First-principles data

- monoclinic Cs5K3S2Se2 (Cm), +1.2% axial strain in the [100] direction: r2SCAN (remark: without LO-TO splitting) highest-frequency Γ mode without LO–TO splitting 174 cm-1
- cubic dicalcium silicide: PBEsol (remark: without LO-TO splitting) highest-frequency Γ mode without LO–TO splitting 222 cm-1
- rhombohedral Cd3ZnSTe3 (R3m), +1.5% equibiaxial strain in (11-20): HSE06 (remark: without LO-TO splitting) highest-frequency Γ mode without LO–TO splitting 262 cm-1
- tetragonal SrCaHf2N4 (P4mm), +1.6% biaxial strain parallel to (001), zero out-of-plane strain: r2SCAN (remark: without LO-TO splitting) highest-frequency Γ mode without LO–TO splitting 744 cm-1
- tetragonal CaPdAlSi2 (I-4m2), +3.6% equibiaxial strain in (100): HSE06 (remark: without LO-TO splitting) highest-frequency Γ mode without LO–TO splitting 389 cm-1
- orthorhombic YNi4Sn (Cmmm), cell parameters taken from YNi4Ge: PBEsol (remark: without LO-TO splitting) highest-frequency Γ mode without LO–TO splitting 390 cm-1
- monoclinic Cd2Si2PSbAs2 (C2), +2% axial strain in the [010] direction: HSE06 (remark: without LO-TO splitting) highest-frequency Γ mode without LO–TO splitting 458 cm-1
- triclinic HfZrTiTeO5 (P1): rVV10 (remark: without LO-TO splitting) highest-frequency Γ mode without LO–TO splitting 625 cm-1
- tetragonal In2Ga2AlP5 (I-4m2): r2SCAN (remark: without LO-TO splitting) highest-frequency Γ mode without LO–TO splitting 440 cm-1
- tetragonal Sr2SSe (P4/mmm): PBEsol (remark: without LO-TO splitting) highest-frequency Γ mode without LO–TO splitting 180 cm-1
- hexagonal MoVSe4 (P-6m2): rVV10 (remark: without LO-TO splitting) highest-frequency Γ mode without LO–TO splitting 327 cm-1
- triclinic Mo3WO12 (P1): PET-MAD-S 1.6 (machine-learned potential) (remark: without LO-TO splitting) highest-frequency Γ mode without LO–TO splitting 997 cm-1
- L-Mg2NF, at 20 GPa: PBEsol (remark: without LO-TO splitting) highest-frequency Γ mode without LO–TO splitting 695 cm-1
- rhombohedral zinc(II) selenide (R3m): r2SCAN (remark: without LO-TO splitting) highest-frequency Γ mode without LO–TO splitting 241 cm-1 [experiment: ZnSe (zinc blende, F-43m): highest zone-centre phonon = 205 cm⁻¹ (powder, 300 K, Raman scattering)]
- tetragonal Mg4CuZn (I422): HSE06 (remark: without LO-TO splitting) highest-frequency Γ mode without LO–TO splitting 257 cm-1
- Ta2Ni3Ir (R-3m): HSE06 (remark: without LO-TO splitting) highest-frequency Γ mode without LO–TO splitting 402 cm-1